Computed values

Within DFT-r2SCAN, TmPaO₄ (#123) is found to have an average volume per atom of 12.5 A^3/atom.
Ba3MoO6 (P21/c) (no spin) was studied in DFT-r2SCAN, where its average volume per atom equals 16.2 A^3/atom.
Cs₃Au₃Bi₂ (#166) was studied in r²SCAN+rVV10, where its average volume per atom equals 36.8 A^3/atom.
Nb₃SI₃Br₄ (#156) was studied in rev-vdW-DF2, where its average volume per atom equals 27.7 A^3/atom.
Ba₂₄Zr₅ReO₃₆ (#147) was studied in DFT-r2SCAN, where its average volume per atom equals 18.3 A^3/atom.
Within r²SCANh, CdZn₁₅Ti₁₆O₄₈ (#146) is found to have an average volume per atom of 10.2 A^3/atom.
Bi₃Ge₆MoO₁₈ (#143) was studied in r²SCANh, where its average volume per atom equals 14.5 A^3/atom.
Ga7AlO12 (P-1) was studied in r²SCANh, where its average volume per atom equals 10.2 A^3/atom.
Within DFT-r2SCAN, ZnAlAsSe (#160) is found to have an average volume per atom of 22.8 A^3/atom.
Within HSE06+D3, GaGeTe (#164) is found to have an average volume per atom of 28.3 A^3/atom.
GaAl35As36 (P-3m1) was studied in DFT-r2SCAN, where its average volume per atom equals 18.1 A^3/atom.
ordered Hg₀.₅Cd₀.₅Te (#115) was studied in r²SCAN+rVV10, where its average volume per atom equals 34.7 A^3/atom.
In the lab, BaMgSi (P4/nmm) shows a volume of 27.88 Å³/atom (diffraction). Within DFT-r2SCAN, BaMgSi (#129) is found to have an average volume per atom of 28.4 A^3/atom.
Within r²SCAN+rVV10, Y₅Cu₂Te₂ (#64) is found to have an average volume per atom of 25.8 A^3/atom.
Within r²SCAN+rVV10, BiInTe (#62) is found to have an average volume per atom of 34.7 A^3/atom.
As measured, CoTe2 (Pnnm) has a volume of 21.60 Å³/atom (diffraction). marcasite-type CoTe₂ was studied in r²SCAN+rVV10, where its average volume per atom equals 22.0 A^3/atom.
Within r²SCAN+rVV10, Sr2LaBiO6 (P21/c) is found to have an average volume per atom of 15.7 A^3/atom.
Within r²SCAN+rVV10, Pb3Bi2Te6 (R-3m) is found to have an average volume per atom of 34.5 A^3/atom.
Within DFT-r2SCAN, Ba₄Pd₃ (#12) is found to have an average volume per atom of 35.7 A^3/atom.
Al2Te4O11 (P21/c) was studied in r²SCANh, where its average volume per atom equals 14.2 A^3/atom.
Ti₂SnO₅ (#59) was studied in DFT-r2SCAN, where its average volume per atom equals 12.8 A^3/atom.
Within DFT-r2SCAN, PuTa₂Ru₃ (#164) is found to have an average volume per atom of 17.6 A^3/atom.
Pd₄Cu₅Sb (#2) was studied in DFT-r2SCAN, where its average volume per atom equals 13.9 A^3/atom.
Rb₂Pt₂Ge (#139) was studied in optB86b-vdW, where its average volume per atom equals 27.4 A^3/atom.
Within optB86b-vdW, NbPd₂Te₃ (#11) is found to have an average volume per atom of 24.3 A^3/atom.
AgTi₄₈S₂₄ (#6) (no spin) was studied in DFT-r2SCAN, where its average volume per atom equals 14.8 A^3/atom.
Within DFT-r2SCAN, ScRhZn (#63) is found to have an average volume per atom of 16.5 A^3/atom.
Within r²SCAN+rVV10, BeSnAsP (#9) is found to have an average volume per atom of 20.9 A^3/atom.
AsS₂ (#5) was studied in DFT-r2SCAN, where its average volume per atom equals 25.4 A^3/atom.
Within DFT-r2SCAN, PuTl₇ (#225) is found to have an average volume per atom of 28.7 A^3/atom.
Within r²SCAN+rVV10, Sb₂OSe₂ (#129) is found to have an average volume per atom of 22.0 A^3/atom.
Within DFT-r2SCAN, NaZr4Te2Se6 (C2/m) is found to have an average volume per atom of 29.2 A^3/atom.